DFT results

Within PET-OMAD-S (machine-learned potential), monoclinic Mg2CdC3N6 [C2/m, No. 12] is found to have an isotropic shear modulus μ (Hill approximation) of 28.81 GPa, a VRH-averaged elastic modulus E of 78.73 GPa, an ω_max(Γ) of the simulation cell of 2085 cm⁻¹, a ΔE_mix vs. R-3m MgCN2 and R-3m CdCN2 of 0.941 meV/atom, a Hill-averaged Poisson ratio of 0.366 and a polycrystalline longitudinal sound velocity of 6.361 km s⁻¹.
Within r²SCAN, tetragonal InGe2NbO8 [I-4m2, No. 119] (remark: doubtful) is found to have a direction-averaged hole mass mh (harmonic mean) of 2.832 m_e.
orthorhombic Sc2FeRuIn2 [Amm2, No. 38] (uniaxial strain ∥ [100]: +1.2%) was studied in r²SCAN, where its computed energy gap equals 0.25 eV.
orthorhombic Sn2P2TeSe [Imm2, No. 44] was studied in r²SCAN, where its formation energy per atom equals 0.17 eV/atom.
Within HSE06, cubic LiScAgAl [F-43m, No. 216] is found to have a formation energy per atom of -0.37 eV/atom.
tetragonal Na2TlNbO4 [I-42m, No. 121] ((001) plane strained biaxially by -3%) was studied in GAM, where its computed energy gap equals 3.25 eV.
Within SevenNet-l3i5 (machine-learned potential), hexagonal titanium digermanide [P6222, No. 180] is found to have a V/N of 16.2 Å³/atom. When TiGe2 (Fddd) is measured, the volume is 15.97 Å³/atom (diffraction).
rhombohedral V3Mo2 [R-3m, No. 166] (uniaxial strain ∥ [0001]: -0.75%) was studied in PBEsol (remark: without LO-TO splitting), where its highest Γ-point phonon frequency equals 277 cm⁻¹.
KNa4CuO2Se [P4/mmm] was studied in PBEsol, where its V/N equals 20.7 Å³/atom.
monoclinic MgCdSi2Sb2P2 [C2, No. 5] was studied in PET-OMat-S (machine-learned potential), where its transverse sound velocity vt of the polycrystalline aggregate equals 2.554 km s⁻¹ and its θD from elastic constants equals 287.1 K.
Within WC, hcp Ca [P63/mmc] is found to have a computed energy gap of 0.00 eV. When Ca (Fm-3m) is measured, the band gap is 0 eV (a metal, no gap).
Within r²SCAN, tetragonal HfAgZn [P4/nmm, No. 129] is found to have a V/N of 17.8 Å³/atom.
BaLaCuSe4 [I4mm] was studied in LDA, where its density of states within about 0.2 eV of the Fermi energy equals 0.254 states/eV per atom.
Within r²SCAN, tetragonal YCdCu [I4mm, No. 107] is found to have a formation energy per atom of -0.18 eV/atom.
Within HSE06+D3(BJ), triclinic Lu2IClBr4 [P1, No. 1] (remark: doubtful) is found to have a direction-averaged hole mass mh (harmonic mean) of 1.137 m_e.
Within HSE06, tetragonal CaRu2Zn2B [P4/mmm, No. 123] (remark: without LO-TO splitting) is found to have a highest Γ-point phonon frequency of 492 cm⁻¹.
monoclinic Ba3RaPd2O6 [C2, No. 5] was studied in PBEsol, where its V/N equals 17.3 Å³/atom.
Within PBEsol, orthorhombic perovskite YGaO3 is found to have an ε(0) of 19.9.
Within r²SCAN, orthorhombic strontium hafnium oxide [Cmcm, No. 63] (with the lattice vectors of SrPtO3) is found to have a min. optical phonon freq. at Γ (imag. as negative) of 55.98 cm⁻¹, a mean electronic dielectric constant ε∞ of 4.146 and an orientationally averaged refractive index in the long-wavelength limit of 2.036.
Within r²SCAN, hexagonal AuCuGa2O4 [P-6m2, No. 187] is found to have a computed energy gap of 0.68 eV.
Within PBEsol, rhombohedral Pb4CdTe5 [R-3m, No. 166] is found to have a min. optical phonon freq. at Γ (imag. as negative) of 32.66 cm⁻¹.
Within GW (G0W0@r2SCAN), rhombohedral MoSTe [R3m, No. 160] (+2% (0001) biaxial strain, out-of-plane dimension fixed) is found to have a computed min. direct gap of 1.630 eV.
Within LDA, cubic Pd3In [Pm-3m, No. 221] (uniaxial strain ∥ [001]: +2%) is found to have a min. optical phonon freq. at Γ (imag. as negative) of 122.7 cm⁻¹.
tetragonal YZrIr2Al [I-4m2, No. 119] (uniaxial strain ∥ [001]: -2.4%) was studied in mBEEF, where its V/N equals 19.5 Å³/atom.
rhombohedral ordered In0.4Al0.6N [R3m, No. 160] was studied in r²SCAN, where its V/N equals 12.4 Å³/atom.
Within r²SCAN, rhombohedral BaPdCdGa [R3m, No. 160] is found to have a unit-cell edge length a of 4.552 Å, a unit-cell edge length c of 17.73 Å, a calculated density of 6.668 g/cm³, an average nearest-neighbor distance ⟨dNN⟩ of 2.877 Å, a shortest center-to-vertex distance in the Cd coordination polyhedron of 2.817 Å and a longest center-to-vertex distance in the Cd coordination polyhedron of 2.830 Å.
Within r2SCAN+SOC, orthorhombic MgPt2Ni [Cmmm, No. 65] (+2.25% [010]/[100] shear strain) is found to have a density of states within about 0.2 eV of the Fermi energy of 0.641 states/eV per atom, a largest atomic spin magnetic moment of 0.829 Bohr magnetons and a maximum absolute local orbital moment of 0.036 Bohr magnetons.
trigonal ZrHfS3Te [P3m1, No. 156] ((0001) plane strained biaxially by -1%) was studied in HSE06, where its computed energy gap equals 0.00 eV.
Within HSE06, monoclinic PbZn4Te3Se2 [C2/m, No. 12] is found to have a density of states within about 0.2 eV of the Fermi energy of 0.042 states/eV per atom.
rhombohedral ordered Mg0.5Zn0.5S [R3m, No. 160] (-4.5% (0001) biaxial strain, out-of-plane dimension fixed) was studied in r²SCAN, where its E_strained − E_unstrained equals 47.82 meV/atom and its mean in-plane normal stress in the tension-positive convention equals -8.712 GPa.
Within N12, hexagonal ScPdSi [P63/mmc, No. 194] is found to have a B0 of 144 GPa.
Ga5AsSb4 [I-4m2] was studied in HISS+SOC, where its computed energy gap equals 0.74 eV. As measured, GaAs0.2Sb0.8 (alloy, F-43m) has a band gap of 0.68 eV (polycrystal, 300 K, optical).